At the HSEsol level, a neutral vacant Se site (Va_{Se}) (site 2 of 3) in S1 Sb6 Se3 Te5 (P1, triclinic) (30-atom cell) shows a theoretical widest gap near the Fermi level of 0.578 eV and a theoretical gap between filled and empty levels of 0.578 eV.

At the HSE06 level, a neutral Hf vacancy in Hf4TiCN4 (I4/m) (30-atom cell) shows a density of states within about 0.4 eV of the Fermi level of 0.197 states/eV per atom.

According to GGA-PBEsol, neutral In on the Pd site (In_{Pd}) in ordered ZrPdAgIn0.5Al0.5 (P-4m2, tetragonal) (32-atom cell, from the pure elements) has a formation energy of 1.57 eV.

According to PET-OMAD-S (machine-learned potential), substitutional Ga on the Zn site (Ga_{Zn}) (next to 3 S and 1 Se) in S2 Se1 Zn3 (P6_3mc, hexagonal) (1 in 24) has a substitution energy of 0.85 eV.

According to HSE06, Nb1 Se1 (P-6m2, hexagonal) has a theoretical band gap of 0.00 eV.

According to r2SCAN-L, a (100) slab of Rh1 Ta1 (Pmma, orthorhombic) (20.4 Å film) (remark: doubtful: it includes the strain energy of another functional's geometry) has a surface energy of 2.22 J/m2.

According to r2SCAN+D3(BJ), a 2D slab of Hf3 S4 Se2 (P31m, trigonal) (1 layer) has a theoretical band gap of 1.36 eV.

According to HSE06, a (100) slab of Cr1 Na3 O4 (I-42m, tetragonal) (10.0 Å film) has an ionization potential of 4.61 eV.

According to SevenNet-0 (machine-learned potential), a (100) slab of Rh1 V7 (I4/mmm, tetragonal) (6.3 Å film) has a surface energy of 2.64 J/m2.

According to r2SCAN+SOC, Hf substituting for Nb (site 2 of 2) in Ta5Nb3C8 (R-3m) (16.7% Hf) has a density of states within about 0.4 eV of the Fermi level of 0.314 states/eV per atom.

At the GGA-PBEsol level, substitutional Ta on the vanadium site (Ta_{V}) (site 2 of 3) in Ba5 O14 V5 (P-3m1, trigonal) (1 in 5) shows a substitution energy of 0.08 eV.

According to EV93, WO3 (R-3c) has an electron effective mass of 0.30 m_e. Experiment gives WO3 (P21/c) an electron mass of 0.9 m_e (298 K, approximate value).

According to rMS-RPBEl, a (0001) slab of Pd2 Sc2 Sn1 (R-3m, rhombohedral) (9.8 Å film) has a density of states within about 0.2 eV of the Fermi level of 0.739 states/eV per atom.

According to r²SCAN, a (100)-oriented film of C1 Ga2 Ta4 (about 7 Å thick (on the ordered crystal's own axes), with Nb for the outermost Ta) has a density of states within about 0.2 eV of the Fermi level of 0.631 states/eV per atom.

According to AM05, substitutional Sb on the Mo site (Sb_{Mo}) in scheelite-type BaMoO4 (I4_1/a, tetragonal) (1 in 8) has a theoretical widest gap near the Fermi level of 3.918 eV and a theoretical gap between filled and empty levels of 0.000 eV. Experimentally, BaMoO4 (I41/a) has an optical gap of 4.43 eV (at an unstated temperature, by optical absorption, on a single crystal).

At the PET-OMat-S (machine-learned potential) level, Sc3AgAl3Ge2 (P-62m) shows a bulk modulus of 89 GPa.